First-principles data

[revPBE+D3] anosovite-type N5Ta3: calculated smallest valence-to-conduction band separation at the same k-point = 1.52 eV
[LC-ωPBE] KP3Si2 (C2/c), r2SCAN-optimized structure: calculated smallest valence-to-conduction band separation at the same k-point = 6.31 eV
[B3LYP] LaCuOS (P4/nmm), on the r2SCAN structure: calculated smallest valence-to-conduction band separation at the same k-point = 3.31 eV; vs lab value: band gap 3.14 eV (tetragonal layered LaCuOS-type, powder, optical absorption edge)
[HSE06 hybrid DFT] CdCs2Ge3Se8 (P2_12_12_1): calculated smallest valence-to-conduction band separation at the same k-point = 2.65 eV; vs lab value: band gap 2.49 eV (orthorhombic)
[DD-RSH-CAM with spin-orbit coupling] AgK2S4V (Fddd), r2SCAN+rVV10 optimized structure: calculated smallest valence-to-conduction band separation at the same k-point = 3.47 eV
[r2SCAN meta-GGA] R-phase BiFeO3: calculated smallest valence-to-conduction band separation at the same k-point = 1.96 eV
[LC-ωPBE] Mo3O8Zn2 (P6_3mc), at the r2SCAN+U geometry: calculated smallest valence-to-conduction band separation at the same k-point = 8.36 eV; vs lab value: smallest direct gap 1.9 eV (single crystal, photoelectrochemical photocurrent spectrum)
[an optimally tuned hybrid with spin-orbit coupling] rocksalt AgCl (Fm-3m), r2SCAN-optimized structure: calculated smallest valence-to-conduction band separation at the same k-point = 5.77 eV; vs lab value: smallest direct gap 5.15 eV
[HSE06+D3] orthorhombic CKN (Pmmn): calculated smallest valence-to-conduction band separation at the same k-point = 7.12 eV
[HSEsol] rutile F2Fe (P4_2/mnm): calculated smallest valence-to-conduction band separation at the same k-point = 3.68 eV
[vdW-DF3-opt2] K3B6O10Cl (R3m): calculated smallest valence-to-conduction band separation at the same k-point = 5.26 eV
[G0W0@r2SCAN, plus r2SCAN's shift by spin-orbit coupling] defect chalcopyrite Ga2HgSe4 (I-4), r2SCAN+rVV10 optimized structure: calculated smallest valence-to-conduction band separation at the same k-point = 2.00 eV; vs lab value: smallest direct gap 1.95 eV (thiogallate, 300 K, optical)
[HSE06 hybrid DFT] BrCsI2Pb (Pnma): calculated smallest valence-to-conduction band separation at the same k-point = 2.42 eV
[HSE06+D3] dolomite CaMg(CO3)2 (R-3): calculated smallest valence-to-conduction band separation at the same k-point = 7.75 eV
[QSGW with the vertex] LiYF4 (I41/a), on the r2SCAN structure: calculated smallest valence-to-conduction band separation at the same k-point = 14.24 eV; vs lab value: band gap 10.3 eV (scheelite, single crystal)
[B3LYP] InLa4S9Sb (P4_12_12) (remark: it relaxed far from the starting structure): calculated smallest valence-to-conduction band separation at the same k-point = 3.58 eV; vs lab value: optical gap 2.07 eV